HSE06@PBE predicts that the (110) surface of SrMgSe$_2$ (space group P4/mmm) (11.8 Å film) has an ionization potential (IP) of 5.09 eV.

r²SCAN+D4 predicts that a two-dimensional structure of Bi$_3$SbTe$_6$ (space group Cm) (3 layers) (remark: doubtful) has an ionization potential (IP) of 5.15 eV.

HSE06@PBE gives a two-dimensional structure of WMoS$_2$Se$_2$ (space group Pm) (2 layers) an ionization potential (IP) of 5.37 eV.

PBEsol gives the (001) surface of potassium tetrathioantimonate (space group I$\bar{4}$3m) (11.5 Å film) an ionization potential (IP) of 5.79 eV.

HSE06@PBE gives the (001) surface of galena (lead monosulfide) (9.0 Å film) an ionization potential (IP) of 4.87 eV. When PbS (Fm-3m) is measured, the ionisation energy is 5 eV (photoemission threshold).

LDA gives the (11$\bar{2}$0) surface of Mg$_2$PCl (space group P$\bar{6}$m2) (9.0 Å film) an ionization potential (IP) of 5.22 eV.

LDA predicts that a two-dimensional structure of MoSeTe (space group P6$_3$mc) (1 layer) (remark: doubtful) has an ionization potential (IP) of 5.66 eV.

RPBE gives the (0001) surface of ilmenite-type magnesium metagermanate (space group R$\bar{3}$) (9.2 Å film) an ionization potential (IP) of 5.75 eV.

r²SCAN+rVV10 predicts that the (10$\bar{1}$1) surface of titanium(IV) oxide (space group P3$_1$21) (3.9 Å film) has an ionization potential (IP) of 7.80 eV. In the lab, TiO2 (anatase, I41/amd) shows an ionisation energy of 7.3 eV (valence band maximum relative to vacuum).

revPBE predicts that the (010) surface of Pb$_5$Se$_2$Te$_3$ (space group C2/m) (9.5 Å film) has an ionization potential (IP) of 4.36 eV.

r²SCAN gives a thin film exposing the (10$\bar{1}$1) face of CaZn$_2$Sb$_2$ (about 14 Å thick) an ionization potential (IP) of 4.14 eV.

PBE predicts that the (11$\bar{2}$0) surface of Al$_4$BiAs$_2$Sb (space group R3m) (6.4 Å film) has an ionization potential (IP) of 4.88 eV.

PBE+D3 predicts that the (100) surface of Mg$_2$SnSiN$_4$ (space group I$\bar{4}$) (4.7 Å film) has an ionization potential (IP) of 4.28 eV.

HSE06@PBE predicts that a thin film exposing the (0001) face of trisilicon tetranitride (about 7 Å thick, with As for the outermost N) has an ionization potential (IP) of 5.85 eV.

rVV10 predicts that a sheet of Bi3Sb3Se4Te5 (space group Cm) (1 layer) (remark: doubtful) has an ionization potential (IP) of 5.23 eV.

optB88-vdW gives a sheet of 3R-WS2 (space group R3m) (3 layers) (remark: doubtful) an ionization potential (IP) of 5.25 eV. When WS2 (R3m) is measured, the ionisation energy is 5.74 eV (film, 1 layer).

optB88-vdW gives a two-dimensional structure of In$_3$Se$_2$S (space group Cm) (1 layer) (remark: doubtful) an ionization potential (IP) of 6.27 eV.

PBE predicts that the (010) surface of BaPI (space group Cc) (12.7 Å film) (remark: doubtful: the cells may differ in a second way, such as a distortion that only some of them made, so their differences needn't come from the stated change) has an ionization potential (IP) of 4.02 eV.

PBE predicts that the (010) surface of Rb2Cs2Se3S3 (space group Cm) (15.9 Å film) has an ionization potential (IP) of 4.43 eV.

optB88-vdW predicts that the (100) surface of InAl$_2$P$_3$ (space group I$\bar{4}$m2) (7.9 Å film) has an ionization potential (IP) of 5.81 eV.

LDA gives a sheet of β-GaS (space group P63/mmc) (3 layers) an ionization potential (IP) of 5.85 eV. Experimentally, GaS (P63/mmc) has an ionisation energy of 6.5 eV.

PBE predicts that the (110) surface of stishovite (silicon(IV) oxide) (space group P4$_2$/mnm) (5.9 Å film) has an ionization potential (IP) of 8.13 eV. As measured, SiO2 (amorphous) has an ionisation energy of 9.4 eV.

r²SCAN+D3(BJ) gives a sheet of Al2SeS (space group P3m1) (1 layer) an ionization potential (IP) of 6.31 eV.

PBE predicts that the (001) surface of rutile tin(IV) oxide (space group P4$_2$/mnm) (4.9 Å film) has an ionization potential (IP) of 6.23 eV. When SnO2 (P42/mnm) is measured, the ionisation energy is 7.9 eV (valence band maximum relative to vacuum).